| crystal | space group | case | theory | volume [Å^3/atom] | measured |
|---|---|---|---|---|---|
| hafnium dioxide (HfO2) | P42/nmc | at 2.5 GPa | DFT (LDA) | 10.5 | HfO2 (P21/c) at ambient pressure: volume 11.53 Å³/atom (diffraction) |
| GePb2Te3 | P-3m1 | - | DFT (r2SCAN) | 31.8 | - |
| ordered Ga0.875Al0.125As0.875P0.125 | R3m | - | DFT-PBEsol | 22.4 | - |
| BaAgBiS3 (barium silver bismuth sulfide) | P21/m | - | HISS | 26.2 | - |
| Pt4Cu | I4/mmm | - | PET-OMat-S (machine-learned potential) | 14.9 | - |
| pyrite-type zinc peroxide | - | +1% biaxial strain in the (110) plane | DFT (r2SCAN) | 9.8 | - |
| CsPbGaCl6 (cesium lead gallium chloride) | P312 | - | r2SCAN+SOC | 35.3 | - |
| Y2Cu2Te3S | Cm | - | DFT (r2SCAN) | 25.8 | - |
| LuCo2Ge2 | I4/mmm | -3% uniaxial strain along [001] | hybrid DFT (HSE06) | 14.8 | - |
| CdHg5S2Se4 | P1 | - | HISS+SOC | 27.3 | - |
| La2InSbTe6 | Cm | - | rVV10 | 37.6 | - |
| rock-salt barium monoxide | Fm-3m | +1% biaxial strain in the (110) plane | DFT-PBEsol | 21.3 | - |
| Sr2PdO4 (strontium palladium oxide) | Cmmm | - | vdW-DF3-opt1 | 16.6 | - |
| La4Sc2O9 (lanthanum scandium oxide) | P-3m1 | - | MACE-MPA-0 (machine-learned potential) | 14.8 | - |
| HfSn2GeO8 | Imm2 | - | BEEF-vdW | 12.0 | - |
| intermetallic ZrTa2Al4 | I4/mmm | - | AM05 | 17.2 | - |
| Ag2HgSnTe4 | I-42m | - | r2SCAN+SOC | 33.9 | - |
| BBe2F2FrO3 | R32 | +2% biaxial strain in the (0001) plane | DFT-PBEsol | 14.2 | - |
| CGe3 | R-3m | +2.4% biaxial strain in the (0001) plane | hybrid DFT (HSE06) | 17.9 | - |
| ordered WNbGe0.5Si3.5 | P4mm | - | HSE12 | 14.0 | - |
| CN3V2W2 | Pmm2 | - | r2SCAN+SOC | 9.5 | - |
| AgAuBaBi2Ca | C2/m | - | PET-OMat-S (machine-learned potential) | 30.4 | - |
| CsBiN (cesium bismuth nitride) | C2/m | - | DFT (r2SCAN) | 37.9 | - |
| ordered Zn0.5Cd0.5SnPAs | C2 | - | DFT-PBEsol | 25.0 | - |
| selenium disulfide (SeS2) | C2 | - | r2SCAN+D3(BJ) | 25.6 | - |
| BCuGaKO4 | I-4 | - | DFT (r2SCAN) | 10.8 | - |
| CsO8S2Sc | P-3m1 | - | hybrid DFT (HSE06) | 17.4 | - |
| NaAlTe2 (sodium aluminum telluride) | I4/mcm | - | vdW-DF-C09 | 28.3 | - |
| ordered TaGe0.5Si1.5 | P4/nmm | - | DFT-PBEsol | 14.8 | - |
| ordered BaMg0.75Zn0.25Ge | I-42m | - | DFT (r2SCAN) | 28.1 | - |
| kagome iron germanide | - | -3.6% uniaxial strain along [1-100] | HSEsol | 14.6 | unstrained FeGe (P213): volume 12.89 Å³/atom (diffraction) |
| ordered Ga0.2Al0.8N | Immm | at 3 GPa | SCAN+rVV10 | 8.3 | - |